Computed values

HfZrCN [I4̄m2], B at the C position, 1 out of 8 / r²SCAN / energy of substitution 0.89 eV
HfO2 [P42/nmc], Fe substituting for Hf, 1 in 16 / GGA-PBEsol / energy of substitution 8.09 eV
ordered HfS₀.₅Se₁.₅ [P2₁/m], 2D sheet, 2L / rVV10 / electron affinity 5.12 eV
ordered PtSe₀.₇₅S₀.₂₅ [Pm3̄m] / GGA-PBEsol / mean density of states in a window of roughly ±0.4 eV centred on EF 0.502 states/eV per atom / GH 33.97 GPa / Young's modulus E in the Hill approximation 95.10 GPa / highest Gamma-point phonon wavenumber of the calculated cell 216.1 cm⁻¹ / Poisson's ratio from the Hill-averaged bulk and shear moduli 0.400 / polycrystalline longitudinal sound velocity 4.005 km/s
Fr₃RbCuAg₃ [Fmmm] / PET-MAD-S 1.6 (machine-learned potential) / cell volume per atom 43.1 A^3/atom
La₂YSnN [P2/m], Sc at the Y position, 1 out of 6 / r²SCAN / energy of substitution 0.13 eV
FePd₂S₂ [Ibam] / HSE06 / calculated E_gap 0.00 eV
(0 1 0)-oriented LiSbS surface [P2₁/m], slab thickness = 6.5 Å / GGA-PBEsol (remark: doubtful: the cells may differ in a second way, such as a distortion that only some of them made, so their differences needn't come from the stated change) / surface energy 0.53 J m-2
(0 1 0)-oriented Y₂ScIn₃Se₆ surface [C2/m], slab thickness = 6.0 Å / HSE06 / mean NN distance 2.865 Å / slab thickness d between the centres of the outermost atoms 4.324 Å / shortest interatomic distance 2.712 Å
Ga₃AlB₄N₈ [Pm], C at the N position (site 2 of 8), x_C = 6.25% / rev-vdW-DF2 (remark: doubtful: the moment doesn't fit the electron count, so bands are partly filled on this k-mesh) / M_tot per cell 0.502 μB / largest single-site spin moment (m_max) 0.168 μB
(1 1 0)-oriented FeBiO₄ surface [I4₁md], slab thickness = 7.3 Å / r²SCAN / mean NN distance 1.881 Å / slab thickness d between the centres of the outermost atoms 6.604 Å / shortest interatomic distance 1.739 Å
Sr₂AuGa₄Ge₃ [P4̄m2], Cd at the Au position, 1 out of 4 / optPBE-vdW / mean density of states in a window of roughly ±0.4 eV centred on EF 0.314 states/eV per atom
CdHgTe2 [P3m1] / GGA-PBEsol / E_f -0.26 eV atom⁻¹
tetragonal perovskite cesium strontium chloride, I at the Cl position (2-fold site), 1 out of 18 / HSE06 / unit-cell edge length a 7.890 Å / c-axis length 5.905 Å / average nearest-neighbor distance at the 2-coordinate dopant site 3.190 Å / volumetric strain based on volume per atom 1.929 %
CsRbNiBi₂ [Cmcm] / PET-OMat-S+D3(BJ) (machine-learned potential) / E_f -0.17 eV atom⁻¹
Sc₂LiAl₂ [P4/mbm] / GAM (remark: doubtful: it relaxed to a cell whose proportions differ from the given one's by over 8%) / mean density of states in a window of roughly ±0.4 eV centred on EF 0.782 states/eV per atom
cobalt tellurite [Pnma] / r²SCAN (remark: not the ground state) / Debye temperature ΘD from the average sound velocity 414.8 K
Rb₃FeO₃ [C2/m] / r²SCAN+rVV10 / calculated maximum gap around the Fermi energy 2.100 eV / calculated HOMO-LUMO energy gap ΔEHL 2.100 eV
orthorhombic CaTiO3 [Pnma], Cu substituting for Ca, 1 in 8 / r²SCANh (remark: doubtful) / calculated maximum gap around the Fermi energy 2.483 eV [observed: undoped CaTiO3 (Pnma): band gap 3.4 eV (single crystal)]
FrRb₂Ag₃Sb₂ [R3̄m], neutral vacancy on the Fr sublattice, 32 atoms per supercell / r²SCAN / largest single-site spin moment (m_max) 0.054 μB
TiSn₂PtS₈ [P3̄m1] / HSE06+D3(BJ) / calculated maximum gap around the Fermi energy 1.131 eV / calculated HOMO-LUMO energy gap ΔEHL 1.131 eV
Sc₆Al₂CO [Fm3̄m], Si at the Al position, 1 out of 8 / r²SCAN / energy of substitution -0.19 eV
(0 1 0)-oriented CuBiO₂ surface [C2/m], slab thickness = 3.6 Å / HSE06 / calculated E_gap 2.82 eV
BaCu [R3̄m], Sr at the Ba position, 1 out of 14 / SevenNet-0 (machine-learned potential) / energy of substitution -0.07 eV
In₈PCAs₆ [Amm2], well-separated dopants / r²SCAN+D3(BJ)-ATM+SOC (remark: doubtful: it includes the strain energy of another functional's geometry) / pair interaction energy E_int (negative values indicate attraction) 0.031 eV
Sc₃SiTe₂ [C2/m] / HSE06 / calculated E_gap 0.00 eV
(1 1 1)-oriented Rb₂ReI₆ surface [Fm3̄m], slab thickness = 6.5 Å / HSE06 (remark: not the ground state) / surface energy 0.04 J m-2
BeHgS₂ [Pmn2₁] / PET-OMat-S (machine-learned potential) / GH 31.46 GPa / Young's modulus E in the Hill approximation 81.23 GPa / Poisson's ratio from the Hill-averaged bulk and shear moduli 0.291 / polycrystalline longitudinal sound velocity 4.300 km/s / transverse acoustic velocity vT in polycrystalline form 2.334 km/s / Debye temperature ΘD from the average sound velocity 287.2 K
(1 1 0)-oriented MgYAuCu surface [F4̄3m], slab thickness = 7.1 Å / GGA-PBEsol (remark: doubtful) / mean density of states in a window of roughly ±0.2 eV centred on EF 0.530 states/eV per atom
Ti2V4MoWSi4 [Cm] / HSE06 / cell volume per atom 13.8 A^3/atom
Ti₃TaGa₂N₂ [P3m1], Sn at the Ti position (site 2 of 3), 1 out of 12 / HSE06 / mean density of states in a window of roughly ±0.4 eV centred on EF 0.340 states/eV per atom
Li₂SeI₆ [R3̄], 2D sheet, 3L / r²SCAN+D4 / electron affinity 4.59 eV